Mn₅CdSe (manganese cadmium selenide) (P4/mmm)
functional: DFT (PBEsol)
lattice parameter a: 3.820 Å
lattice parameter c: 6.820 Å
mass density: 7.775 g cm⁻³
mean nearest-neighbour (NN) spacing: 2.508 Å

chalcopyrite magnesium silicon nitride, +0.75% biaxial strain in the (001) plane
functional: DFT (PBE)
lattice parameter a: 4.658 Å
lattice parameter c: 7.985 Å
mass density: 3.082 g cm⁻³
mean nearest-neighbour (NN) spacing: 1.852 Å
shortest center-to-vertex distance in the N coordination polyhedron: 1.764 Å
longest N–neighbour distance in the first coordination sphere: 1.764 Å
expt.: unstrained MgSiN2 (Pna21): density = 3140 kg/m³ (ceramic, 300 K)

21R-carborundum (R3m), +0.5% biaxial strain in the (11-20) plane
functional: DFT-LDA
lattice parameter a: 3.077 Å
lattice parameter c: 52.93 Å
mass density: 3.232 g cm⁻³
mean nearest-neighbour (NN) spacing: 1.881 Å
shortest center-to-vertex distance in the Si coordination polyhedron: 1.880 Å
longest Si–neighbour distance in the first coordination sphere: 1.894 Å
expt.: unstrained SiC (21R, R3m): a = 3.073, c = 52.78 Å (300 K); unstrained SiC (phase not stated, 6-layer polytype): density = 3.22 g/cm³ (ceramic, hot-pressed armor grade SiC-N, mixed 6H, 15R, 3C polytypes)

HfZnO₃ (hafnium zinc oxide) (R32), +1.5% uniaxial strain along [0001]
functional: DFT (PBEsol)
lattice parameter a: 5.235 Å
lattice parameter c: 14.74 Å
mass density: 8.311 g cm⁻³
mean nearest-neighbour (NN) spacing: 2.024 Å
shortest center-to-vertex distance in the Hf coordination polyhedron: 2.031 Å
longest Hf–neighbour distance in the first coordination sphere: 2.163 Å

PbCdTe₂ (lead cadmium telluride) (R3̄m), -0.5% biaxial strain in the (0001) plane
functional: DFT (PBE)
lattice parameter a: 4.458 Å
lattice parameter c: 21.98 Å
mass density: 7.568 g cm⁻³
mean nearest-neighbour (NN) spacing: 3.115 Å
shortest center-to-vertex distance in the Pb coordination polyhedron: 3.256 Å
longest Pb–neighbour distance in the first coordination sphere: 3.256 Å

Cu2ZnSnS4 (I-42m), +0.5% uniaxial strain along [001]
functional: DFT (PBE)
lattice parameter a: 5.454 Å
lattice parameter c: 11.01 Å
mass density: 4.455 g cm⁻³
mean nearest-neighbour (NN) spacing: 2.344 Å
shortest center-to-vertex distance in the Zn coordination polyhedron: 2.377 Å
longest Zn–neighbour distance in the first coordination sphere: 2.377 Å
expt.: unstrained Cu2ZnSnS4 (I-42m): a = 5.434, c = 10.856 Å (single crystal, single-crystal diffraction); unstrained Cu2ZnSnS4 (kesterite, I-42m): density = 4.54 g/cm³ (powder, measured density, not X-ray, direct density measurement)

BaCuSnO4 (I4mm), at 8 GPa
functional: DFT (PBEsol)
lattice parameter a: 3.763 Å
lattice parameter c: 12.69 Å
mass density: 7.088 g cm⁻³
mean nearest-neighbour (NN) spacing: 2.075 Å

indium(II) sulfide, two-dimensional (2D) nanosheet
functional: DFT (PBEsol)
lattice parameter a: 3.832 Å
mean nearest-neighbour (NN) spacing: 2.514 Å
thickness d from the bottommost to the topmost atom: 5.155 Å
shortest center-to-vertex distance in the In coordination polyhedron: 2.514 Å
longest In–neighbour distance in the first coordination sphere: 2.770 Å

arsenic(III) selenide (C2/m), +3% biaxial strain in the (100) plane
functional: PBE+D3(BJ)
lattice parameter a: 13.05 Å
lattice parameter b: 3.861 Å
lattice parameter c: 9.556 Å
mass density: 5.380 g cm⁻³
mean nearest-neighbour (NN) spacing: 2.540 Å
shortest center-to-vertex distance in the Se coordination polyhedron: 2.455 Å
expt.: As2Se3 (C2/m): a = 13.37, b = 3.73, c = 9.31 Å (powder, diffraction, on the paper's own axes); unstrained As2Se3 (amorphous, glass): density = 4.64 g/cm³

magnetite (ferrosoferric oxide) (Fd3̄m), at 4 GPa
functional: DFT (PBEsol)
lattice parameter a: 8.210 Å
mass density: 5.558 g cm⁻³
mean nearest-neighbour (NN) spacing: 1.892 Å
shortest center-to-vertex distance in the Fe coordination polyhedron: 1.842 Å
longest Fe–neighbour distance in the first coordination sphere: 2.016 Å
ΔV/V0: -2.038 %
expt.: Fe3O4 (inverse spinel, Fd-3m) at ambient pressure: density = 5.2 g/cm³; Fe3O4 (magnetite, Fd-3m) at ambient pressure: a = 8.394 Å (natural mineral from schist)

Ru₂IrCuAl₄ intermetallic (Pmmm), +1.5% biaxial strain in the (100) plane
functional: DFT (PBE)
lattice parameter a: 3.011 Å
lattice parameter b: 4.273 Å
lattice parameter c: 8.568 Å
mass density: 8.523 g cm⁻³
mean nearest-neighbour (NN) spacing: 2.589 Å
shortest center-to-vertex distance in the Cu coordination polyhedron: 2.614 Å

In5GaN6 (Pmm2), +1.5% biaxial strain in the (001) plane
functional: DFT (PBE)
lattice parameter a: 3.556 Å
lattice parameter b: 10.72 Å
lattice parameter c: 4.868 Å
mass density: 6.515 g cm⁻³
mean nearest-neighbour (NN) spacing: 2.120 Å
shortest center-to-vertex distance in the N coordination polyhedron: 1.986 Å

Ba₂HfO₄ (barium hafnium oxide) (I4/mmm), at 12 GPa
functional: DFT (PBE)
lattice parameter a: 4.078 Å
lattice parameter c: 13.19 Å
mass density: 7.827 g cm⁻³
mean nearest-neighbour (NN) spacing: 2.200 Å
longest Ba–neighbour distance in the first coordination sphere: 2.886 Å
ΔV/V0: -8.412 %

CoNi₂Si₆ (cobalt nickel silicide) (Immm)
functional: DFT (PBEsol)
lattice parameter a: 3.779 Å
lattice parameter b: 5.349 Å
lattice parameter c: 11.32 Å
mass density: 5.005 g cm⁻³
mean nearest-neighbour (NN) spacing: 2.302 Å
shortest center-to-vertex distance in the Co coordination polyhedron: 2.294 Å

PbGe₄ (lead germanide) (I4̄m2), +3.6% biaxial strain in the (001) plane
functional: DFT (PBEsol)
lattice parameter a: 4.330 Å
lattice parameter c: 28.95 Å
mass density: 6.092 g cm⁻³
mean nearest-neighbour (NN) spacing: 2.572 Å
shortest center-to-vertex distance in the Pb coordination polyhedron: 2.708 Å
longest Pb–neighbour distance in the first coordination sphere: 2.710 Å

Pb₅V₄SnO₁₅ (lead vanadium tin oxide) (Cm)
functional: PBE+U
lattice parameter a: 11.37 Å
lattice parameter b: 5.443 Å
lattice parameter c: 11.97 Å
β angle of the conventional unit cell: 94.00 degrees